Simulation summary

r²SCAN predicts that calcium aluminum niobium oxide (Ca2AlNbO6) [I4/m, No. 87] has a volume of 11.1 Å³ per atom.
GGA-PBEsol predicts that Hf2Zn2Sn intermetallic [Cmmm, No. 65] has a volume of 18.0 Å³ per atom.
GGA-PBEsol predicts that silver calcium yttrium fluoride (AgCaYF6) [P3, No. 143] has a volume of 12.4 Å³ per atom.
r²SCAN+rVV10 gives Hf3SiC [Cmcm, No. 63] a volume of 16.3 Å³ per atom.
LDA predicts that In2SnCl2Br2 [C2/m, No. 12] has a volume of 29.0 Å³ per atom.
r²SCAN gives YSeF (yttrium fluoroselenide) [P4/nmm, No. 129] a volume of 17.7 Å³ per atom. Experiment gives YSeF (Pnma) a volume of 21.28 Å³/atom (diffraction).
HSE predicts that LaAg2Al2 intermetallic [I4/mmm, No. 139] ([110] axis strained uniaxially by +1%) has a volume of 21.7 Å³ per atom.
GGA-PBEsol predicts that YScIn2N4 [P2/m] (+2.4% biaxial strain in the (001) plane) has a volume of 13.1 Å³ per atom.
PET-OMAD-S (machine-learned potential) gives ZrTaNb2Ge2 [P4mm] a volume of 17.4 Å³ per atom.
MS-PBEl gives La6Te4SO [C2/m] (at 8 GPa) a volume of 26.3 Å³ per atom.
BEEF-vdW predicts that tungsten molybdenum nitride (W5MoN6) [P-62m, No. 189] has a volume of 10.4 Å³ per atom.
GGA-PBEsol predicts that MgHgSnPbP4 [I-4, No. 82] has a volume of 25.6 Å³ per atom.
GGA-PBEsol predicts that lead tantalum fluoride (PbTaF6) [R-3, No. 148] has a volume of 19.3 Å³ per atom.
GGA-PBEsol gives barium titanium copper nitride (Ba2TiCuN) [P4/mmm, No. 123] a volume of 25.2 Å³ per atom.
r²SCANh predicts that TiS2 (titanium disulfide) [P21/c, No. 14] has a volume of 17.8 Å³ per atom. Measurements on TiS2 (C2/m) find a volume of 39.12 Å³/atom (diffraction).
GGA-PBEsol gives L21 TiFe2Ga a volume of 11.9 Å³ per atom. Measurements on it find a volume of 12.54 Å³/atom (diffraction).